Simulation summary

We ran HSE06 on ScNiP (F-43m) and found that its calculated smallest direct gap is 1.651 eV.

When In2Ga2SSe3 (P3m1) is calculated with PBE+D3(BJ), the lowest optical phonon at the zone centre (negative if imaginary) is 18.37 cm⁻¹.

We ran MACE-MPA-0+D3(BJ) (machine-learned potential) on 3C-SiC (F-43m) and found that its energy relative to the R3m structure is -1.77 meV/atom.

When ZrTiGe2 (Pmma) (-1% biaxial strain in the (001) plane) is calculated with SCAN, the calculated band gap is 0.00 eV.

When Ag10Cu2Sn3Sb (Pm) (-1.6% uniaxial strain along [010]) is calculated with PBEsol, the volume is 17.5 Å³ per atom.

When Cd5SeTe4 (R3m) (-1.2% biaxial strain in the (0001) plane) is calculated with PBEsol, the volume is 32.5 Å³ per atom.

When Na4MgCu (I422) is calculated with WC, the calculated band gap is 0.00 eV.

When In2GaAl3Sb6 (P3m1) is calculated with r2SCAN, the energy of formation is -0.23 eV per atom.

When hexagonal LiI is calculated with MS2, the volume is 32.5 Å³ per atom. Experiment gives LiI (Fm-3m) a volume of 27.00 Å³/atom (diffraction).

When LiNO3 (R-3c) is calculated with PBE, the static permittivity is 8.3.

When NaBiTe2 (R-3m) is calculated with PBE, the shear modulus (Hill average) is 15.37 GPa, the Young's modulus (Hill average) is 38.75 GPa, the elastic constant C11 is 55.04 GPa, the elastic constant C12 is 16.06 GPa and the elastic constant C13 is 17.07 GPa.

When hexagonal Mg2Ni (P6_222) (+1.5% biaxial strain in the (10-10) plane, other dimensions held) is calculated with PBEsol, the mean distance to the nearest neighbour is 2.637 Å, the shortest distance from Ni to its first shell of neighbours is 2.580 Å and the longest distance from Ni to its first shell of neighbours is 2.693 Å.

We ran HSE06 on Cd4HgSe5 (I-4m2) (+3% biaxial strain in the (100) plane, other dimensions held) and found that its calculated band gap is 0.91 eV.

When Li6PBi (P-6m2) (+1.5% biaxial strain in the (0001) plane) is calculated with PBE (remark: without LO-TO splitting), the top optical phonon is 469 cm⁻¹.

When wurtzite BP (P63mc) is calculated with r2SCAN, the volume is 11.7 Å³ per atom. Experiment gives BP (F-43m) a volume of 11.68 Å³/atom (diffraction).

We ran r2SCAN on HfWC (P3m1) and found that its density of states within about 0.2 eV of the Fermi level is 0.244 states/eV per atom, its mean Fermi velocity is 2.325 10⁵ m/s, its shear modulus (Hill average) is 129.0 GPa, its Young's modulus (Hill average) is 330.9 GPa, its elastic constant C11 is 441.4 GPa and its elastic constant C12 is 169.0 GPa.